Calculated properties

layered hexagonal (held flat) AlN with In on 33.3% of the cation sites, clamped to the wurtzite phase's (0001) plane at -1% biaxial strain, one quasi-random Al32In16N48 cell | r2SCAN (remark: not checked against measurements) | lattice parameter a: 3.215 Å | unit-cell edge c: 5.126 Å
Zr2Sb (I4/mmm) | r2SCAN | lattice parameter a: 4.133 Å | unit-cell edge length c: 15.940 Å
Sc,Ta-codoped polar orthorhombic ZrO2 (Pca2₁) with 6.25% Sc and 6.25% Ta on the cation sites, stress-free, one quasi-random Zr28Sc2Ta2O64 cell | PBEsol (remark: not checked against measurements) | lattice parameter a: 5.245 Å | lattice constant b: 5.035 Å | unit-cell edge c: 5.058 Å
polar orthorhombic (Pca21) ZrO2 with Ce on 6.25% of the cation sites, stress-free, one quasi-random Zr30Ce2O64 cell | r2SCAN+rVV10 | lattice parameter a: 5.289 Å | lattice constant b: 5.088 Å | unit-cell edge c: 5.110 Å
fcc Au0.75Pt0.25 with random site occupancy | r2SCAN | lattice parameter a: 4.075 Å | mean Au-Au bond length: 2.891 Å | mean Au-Pt bond length: 2.875 Å | mean Pt-Pt bond length: 2.835 Å
wurtzite AlN doped with 16.7% Ga on the cation sites, stress-free, one quasi-random Al40Ga8N48 cell | r2SCAN | lattice parameter a: 3.119 Å | unit-cell edge c: 5.019 Å
ZB AlN containing 25% calcium and 12.5% vanadium (cation basis), stress-free, one quasi-random Al30Ca12V6N48 cell | r2SCAN (remark: not checked against measurements) | lattice parameter a: 4.588 Å
perovskite CaTiO3 with 2 Y for Ca and 2 Al for Ti in 8 formula units, one quasi-random cell, stress-free, space group P1, pseudocubic axes a ≤ b ≤ c | r2SCAN+rVV10 (remark: not checked against measurements) | lattice parameter a: 3.772 Å | lattice parameter b: 3.787 Å | cell parameter along the c axis: 3.788 Å | V_cell/Z: 54.10 Å3
(Al, F) co-doped rutile TiO2 with 1 Al replacing Ti and 1 F replacing O in 8 formula units, lowest arrangement found, (110) film clamped to the lattice of IrO2, space group Cm, the ideal rutile cell's axes a ≤ b | r2SCAN+rVV10 (remark: not checked against measurements) | lattice parameter a: 4.472 Å | lattice parameter b: 4.472 Å | cell parameter along the c axis: 3.161 Å | V_cell/Z: 31.60 Å3 | largest absolute difference between a cell angle and 90°: 0.8 °
Gd-substituted anatase TiO2 with 2 Gd on the Ti sublattice and 1 vacancy on the O sublattice per 12 f.u., lowest arrangement found, stress-free, space group P1, the ideal anatase cell's axes a ≤ b | r2SCAN+rVV10 (remark: not checked against measurements; the anatase cell is partly reconstructed) | lattice parameter a: 3.601 Å | lattice parameter b: 3.626 Å | cell parameter along the c axis: 10.785 Å | V_cell/Z: 34.20 Å3 | largest absolute difference between a cell angle and 90°: 13.0 °
B-doped layered hexagonal GaN (16.7% of cation sites, layers held flat), clamped to the wurtzite phase's (0001) plane at -1% biaxial strain, one quasi-random Ga40B8N48 cell | PBEsol (remark: not checked against measurements) | lattice parameter a: 3.043 Å | unit-cell edge c: 5.517 Å
TiO2 in the rutile structure with Ti partially replaced by Sc and Sb (1 and 1, respectively, in 8 formula units), lowest arrangement found, stress-free, space group C2/m, the ideal rutile cell's axes a ≤ b | PBEsol (remark: not checked against measurements) | lattice parameter a: 4.635 Å | lattice parameter b: 4.635 Å | cell parameter along the c axis: 3.006 Å | V_cell/Z: 32.29 Å3 | largest absolute difference between a cell angle and 90°: 0.3 °
Ca/Hf co-substituted wurtzite Al0.75Sc0.25N with cation-site fractions of 8.33% Ca and 8.33% Hf, stress-free, one quasi-random Al28Sc12Hf4Ca4N48 cell | HSE06 (remark: not checked against measurements) | lattice parameter a: 3.335 Å | unit-cell edge c: 5.022 Å
perovskite SrTiO3:Hf (1 Hf_Ti per 4 f.u.), (001) film at -2% biaxial strain, space group P4, pseudocubic axes a ≤ b | r2SCAN+rVV10 (remark: not checked against measurements; for one orientation of the dopants) | lattice parameter a: 3.867 Å | lattice parameter b: 3.867 Å | cell parameter along the c axis: 4.035 Å | V_cell/Z: 60.34 Å3 | avg. ∠M–X–M (X = anion linking MX₆ octahedra): 168.3 °
hexagonal wurtzite AlN having Be on 12.5% of its cation sites and compensating vacancies on 4.17% of its N sites, stress-free, one quasi-random Al42Be6N46 cell | r2SCAN+rVV10 (remark: not checked against measurements) | lattice parameter a: 3.090 Å | unit-cell edge c: 4.937 Å
layered hexagonal (held flat) GaN with Ca on 8.33% of the cation sites and Ta on 4.17% of the cation sites, stress-free, one quasi-random Ga42Ca4Ta2N48 cell | PBEsol (remark: not checked against measurements) | lattice parameter a: 3.381 Å | unit-cell edge c: 4.680 Å
perovskite SrTiO3 supercell of 8 formula units with 1 Ti replaced by Mg and another 2 by Ta, lowest arrangement found, stress-free, space group P1, pseudocubic axes a ≤ b ≤ c | PBEsol (remark: not checked against measurements; its symmetry isn't settled) | lattice parameter a: 3.908 Å | lattice parameter b: 3.909 Å | cell parameter along the c axis: 3.964 Å | V_cell/Z: 60.56 Å3 | avg. ∠M–X–M (X = anion linking MX₆ octahedra): 169.4 °
CrB-type HfAl (Cmcm), axes a < c < b | PBEsol | lattice parameter a: 3.216 Å | lattice parameter b: 10.794 Å | unit-cell edge length c: 4.262 Å [experiment: a = 3.253, b = 10.831, c = 4.282 Å (quoted from Edshammar, on the paper's own axes)]
Ca/Ti co-doped rocksalt AlN with 12.5% Ca and 12.5% Ti on the cation sites, stress-free, one quasi-random Al36Ca6Ti6N48 cell | PBEsol (remark: not checked against measurements) | lattice parameter a: 4.184 Å
wurtzite GaN with Mg on 16.7% of the cation sites and Si on 16.7% of the cation sites, stress-free, one quasi-random Ga32Mg8Si8N48 cell | LDA (remark: not checked against measurements) | lattice parameter a: 3.143 Å | unit-cell edge c: 5.093 Å
TiO2 in the rutile structure with Ti partially replaced by Mg and Ta (1 and 2, respectively, in 8 formula units), lowest arrangement found, stress-free, space group Imm2, the ideal rutile cell's axes a ≤ b | PBEsol (remark: not checked against measurements) | lattice parameter a: 4.645 Å | lattice parameter b: 4.645 Å | cell parameter along the c axis: 2.989 Å | V_cell/Z: 32.25 Å3 | largest absolute difference between a cell angle and 90°: 0.1 °
Mo (Im-3m) | RPBE | lattice parameter a: 3.176 Å [experiment: a = 3.147 Å (bcc, 293 K)]
V3B2 (P4/mbm) | PBEsol | lattice parameter a: 5.6778 Å | unit-cell edge length c: 2.9829 Å [experiment: a = 5.746, c = 3.032 Å]
Zn/Ge co-substituted wurtzite GaN with cation-site fractions of 8.33% Zn and 8.33% Ge, stress-free, one quasi-random Ga40Zn4Ge4N48 cell | HSE06 (remark: not checked against measurements) | lattice parameter a: 3.187 Å | unit-cell edge c: 5.185 Å
SrZrO3 (perovskite), (111) film at -2% biaxial strain, space group P21/c, pseudocubic axes a ≤ b ≤ c | LDA (remark: not checked against measurements) | lattice parameter a: 4.010 Å | lattice parameter b: 4.035 Å | cell parameter along the c axis: 4.035 Å | V_cell/Z: 65.21 Å3 | avg. ∠M–X–M (X = anion linking MX₆ octahedra): 153.3 ° | largest absolute difference between a cell angle and 90°: 1.7 °
Zn/Hf co-substituted wurtzite AlN with cation-site fractions of 16.7% Zn and 16.7% Hf, (0001) film at +2% biaxial strain, one quasi-random Al32Zn8Hf8N48 cell | r2SCAN+rVV10 (remark: not checked against measurements) | lattice parameter a: 3.278 Å | unit-cell edge c: 4.954 Å
FE-phase HfO2 (Pca21) with [Al] = 6.25% of cation sites, compensating [V_O] = 1.56% of O sites and the dopants filling consecutive cation c-planes one by one, stress-free, Hf30Al2O63 cell | r2SCAN (remark: not checked against measurements) | lattice parameter a: 5.241 Å | lattice constant b: 5.016 Å | unit-cell edge c: 5.050 Å
beta-WB (Cmcm), axes c < a < b | RPBE | lattice parameter a: 3.193 Å | lattice parameter b: 8.540 Å | unit-cell edge length c: 3.117 Å [experiment: a = 3.135, b = 8.454, c = 3.066 Å (on the paper's own axes)]
polar orthorhombic (Pca21) Hf0.5Zr0.5O2, (101) film at 0% biaxial strain, one quasi-random Hf16Zr16O64 cell | r2SCAN (remark: not checked against measurements) | lattice parameter a: 5.265 Å | lattice constant b: 5.051 Å | unit-cell edge c: 5.078 Å
polar orthorhombic ZrO2 with both Ge substitution (6.25% of cation sites) and uncompensated O-site vacancies (1.56% of O sites), stress-free, one quasi-random Zr30Ge2O63 cell | r2SCAN+rVV10 (remark: not checked against measurements) | lattice parameter a: 5.286 Å | lattice constant b: 5.048 Å | unit-cell edge c: 5.087 Å
polar orthorhombic ZrO2 (space group 29) with cation-site Ba at 3.12% and compensating O vacancies on 1.56% of the O sublattice, (001) film at -3% biaxial strain, one quasi-random Zr31BaO63 cell | r2SCAN+rVV10 (remark: not checked against measurements) | lattice parameter a: 5.133 Å | lattice constant b: 4.910 Å | unit-cell edge c: 5.216 Å
wurtzite GaN doped with 25% In on the cation sites, stress-free, one quasi-random Ga36In12N48 cell | LDA (remark: not checked against measurements) | lattice parameter a: 3.239 Å | unit-cell edge c: 5.267 Å